Computed values

Formula; Space group; System; Method; Remark; Result; experiment
TiIrNi₂Ge₂; P4mm; -; DFT (r2SCAN); -; "single-crystal elastic constant C33 306.1 GPa; single-crystal elastic constant C44 15.72 GPa; Hill-averaged Poisson ratio 0.416; polycrystalline longitudinal sound velocity 4.830 km/s; aggregate shear-wave velocity VS 1.827 km/s; ΘD (elastic) 259.1 K"; -
Sr₂UMnO₆; Fm3̄m; -; SevenNet-l3i5 (machine-learned potential); -; V/N 15 Å3/atom; -
Zr₂OsCo; R3̄m; -3% (110) biaxial strain; hybrid DFT (HSE06); not the ground state; V/N 17 Å3/atom; -
O1-NiO₂; P3̄m1; -; PBEsol0; -; theoretical minimum vertical band gap 3.638 eV; -
PdRuSi₂; P4mm; -; DFT (PBEsol); -; "frequency of the lowest Γ-point optical mode (negative values denote imaginary frequencies) 137.4 cm⁻¹; optical reflectivity at a wavelength of 589 nm 51.37 %; RI at 589 nm 3.781; k (589 nm) 2.871; RI at 193 nm 2.164; k (193 nm) 2.397"; -
InSc₂Al₄N₇; R3m; -; DFT (r2SCAN); -; theoretical minimum vertical band gap 1.979 eV; -
Sc₄PbAsTe₂; P2/m; -; vdW-DF-cx; -; V/N 24 Å3/atom; -
ordered Ta₀.₅Nb₀.₅Pd₃; P6̄m2; -; BEEF-vdW; -; DOS within ~0.2 eV of EF 0.531 states/eV per atom; -
anatase-type ZrO₂; -; -; DFT (r2SCAN); -; V/N 14 Å3/atom; ZrO2 (P21/c): volume = 11.72 Å³/atom (diffraction)
BaMn3O4; Cmmm; -; DFT (LDA); -; magnetic moment 1.4 μB/atom; -
Ta₂CrFe; Pm3̄m; -; v2-sregTM; doubtful; magnetic moment 0.1 μB/atom; -
HfTaW₆S₁₂Se₄; Imm2; P = 0.5 GPa; rVV10; -; V/N 20 Å3/atom; -
CrTiCl₅; Immm; -; hybrid DFT (HSE06); -; magnetic moment 0.7 μB/atom; -
Ag2CdSiO4; I-4; -; MACE-MPA-0 (machine-learned potential); -; formation energy per atom -1.4 eV atom⁻¹; -
Sn₂SbTeSe₃; C2; -; DFT (PBEsol); -; DOS within ~0.4 eV of EF 0.329 states/eV per atom; -
RuMo3; P21/m; at 3 GPa; rev-vdW-DF2; -; theoretical E_gap 0.0 eV; RuMo3 (phase not stated) at ambient pressure: band gap = 0 eV (a metal, no gap)